DFT results

r2SCAN gives Fe₂O₄Yb [R3̄m, No. 166] a cohesive energy of 5.49 eV/atom.
AM05 predicts that Cs₄GeP₄Se₁₂ [Pca2₁, No. 29] (remark: it relaxed far from the starting structure) has a lattice parameter a of 15.416 Å, a b-axis lattice constant of 7.668 Å and a unit cell dimension c of 25.217 Å. Experiment gives it a = 14.327, b = 7.62, c = 24.63 Å (293 K, diffraction, on the paper's own axes).
revPBE+D3 gives manganosite (manganese monoxide) (remark: D3 may have made this false; in its own antiferromagnetic order) a net magnetic moment μ of 0.00 μB per atom.
r2SCANh predicts that monoclinic NaSbS2 [C2/c] (on the r2SCAN structure) has a computed bandgap energy of 1.65 eV. In the lab, it shows an optical gap of 1.73 eV (at room temperature, by diffuse reflectance, on a powder).
revPBE+D3 gives Os2Si3 [Pbcn] an average volume per atom of 13.7 Å³ per atom. Measurements on Os2Si3 (Pbcn) find a volume of 13.74 Å³/atom (diffraction).
LDA gives cubic nickel disulfide a single-crystal elastic constant C33 of 196 GPa, a single-crystal elastic constant C44 of 61.1 GPa and a single-crystal elastic constant C66 of 61.1 GPa.
OFR2 gives antifluorite beryllium carbide a computed smallest direct gap of 4.16 eV.
AM05 predicts that Ag₇P₃PbS₁₂ [P2₁/c, No. 14] has a lattice parameter a of 10.755 Å, a b-axis lattice constant of 9.858 Å, a unit cell dimension c of 21.176 Å and a beta of 119.17 °.
r2SCAN+D3 gives RhTi [P4/mmm, No. 123] a lattice parameter a of 2.929 Å and a unit cell dimension c of 3.376 Å. Experimentally, it has a = 2.95, c = 3.36 Å (tetragonally distorted CsCl type).
AM05 gives P₂S₈Zn₃ [P4̄n2, No. 118] an average volume per atom of 21.2 Å³ per atom. In experiments on it, the volume is 21.31 Å³/atom (diffraction).
r2SCAN+D3 predicts that spinel iron orthogermanate (remark: D3 may have made this false) has an average volume per atom of 10.4 Å³ per atom. In the lab, it shows a volume of 10.63 Å³/atom (diffraction).
r2SCAN predicts that Eu₂Ge₂OS₆Zn [P4̄2₁m, No. 113] has an average volume per atom of 22.5 Å³ per atom.
G₀W₀@r2SCAN predicts that AlInP₂ [I4̄2d, No. 122] (geometry: r2SCAN) has a computed smallest direct gap of 2.63 eV. Experiment gives In0.5Al0.5P (zincblende random alloy, F-43m) a smallest direct gap of 2.6 eV (film, low-temperature optical absorption).
HSE06 predicts that scandium aluminate perovskite has an isotropic shear modulus of 131 GPa, an aggregate Young's modulus of 330 GPa, an isotropic Poisson's ratio of 0.259, a single-crystal elastic constant C11 of 466 GPa, a single-crystal elastic constant C12 of 160 GPa and a single-crystal elastic constant C13 of 139 GPa. Experimentally, ScAlO3 (Pnma) has a shear modulus of 140 GPa (perovskite, isotropic aggregate value).
r2SCAN+D4 predicts that bcc tantalum metal has a K0 of 205 GPa. Measurements on it find a bulk modulus of 200 GPa (298 K, isothermal).
DD-RSH-CAM with spin-orbit coupling predicts that BaCrO4 [Pnma] (on the r2SCAN structure) has a computed bandgap energy of 6.32 eV. Experiment gives it a band gap of 2.63 eV (powder, UV-visible diffuse reflectance).
r2SCAN0 predicts that BaMn₂Sb₂ [I4/mmm, No. 139] has a formation energy from the elements of -0.93 eV/atom.
PBE predicts that wurtzite ZnS [P63mc] has a high-frequency dielectric constant of 5.87. Measurements on ZnS (phase not stated) find an electronic permittivity of 5.13 (single crystal, square of refractive index extrapolated to long wavelength, prism refraction).
r2SCAN+D4 gives lithium hexafluorozirconate (Li₂ZrF₆) [P3̄1m, No. 162] (remark: the highest polar mode's) a TO phonon wavenumber at the Brillouin zone centre of 496 1/cm.
revPBE+D3 gives indium(III) bromide (InBr₃) [C2/m, No. 12] a formation energy from the elements of -0.84 eV/atom. In the lab, it shows a formation enthalpy of -428.9 kJ/mol (298 K).
revPBE predicts that barium magnesium fluoride (BaMgF₄) [Cmc2₁, No. 36] (remark: of the electrons alone, at long wavelengths) has a n of 1.49 and a birefringence of 0.0367. In the lab, it shows a refractive index of 1.4674 (single crystal, greatest principal value).
vdW-DF-cx predicts that Na2ZnGe2Se6 [I4/mcm] has an average volume per atom of 25.4 Å³ per atom. Experimentally, it has a volume of 25.62 Å³/atom (293 K, diffraction).
revTPSS predicts that monoclinic cupric fluoride [P2₁/c, No. 14] (remark: in its own antiferromagnetic order) has a net magnetic moment μ of 0.00 μB per atom.
r2SCAN0 gives KO₆Os₂ [Fd3̄m, No. 227] an average volume per atom of 14.0 Å³ per atom. Experiment gives it a volume of 14.25 Å³/atom (diffraction).
HSE06+D3 gives AuGeY [P6₃mc, No. 186] a formation energy from the elements of -0.99 eV/atom.
r2SCAN predicts that pyrite-type ruthenium disulphide has a cohesive energy of 4.77 eV/atom. As measured, it has a cohesive energy of 4.88 eV per atom.
B3LYP gives B₃Ba₆BiS₁₂ [P2₁/c, No. 14] (r2SCAN+rVV10 optimized structure) (remark: it relaxed far from the starting structure) a computed bandgap energy of 3.91 eV.
MS2 gives tungsten tetrachloride (WCl₄) [C2/m, No. 12] a spin moment per W atom of 0.00 μB.
CAM-B3LYP gives hausmannite (trimanganese tetraoxide) (lattice parameters and atomic positions from r2SCAN+U) a computed smallest direct gap of 6.04 eV.
revPBE gives RbBiGeS4 [P21/c] an average volume per atom of 32.6 Å³ per atom. Measurements on RbBiGeS4 (P21/c) find a volume of 27.41 Å³/atom (153 K, diffraction).
PBEsol-1/2 predicts that α-lithia (geometry: r2SCAN) has a computed smallest direct gap of 8.32 eV.
HSE06+D3 gives alpha-CoI2 [P-3m1] (remark: D3 may have made this false) a spin moment per Co atom of 2.62 μB.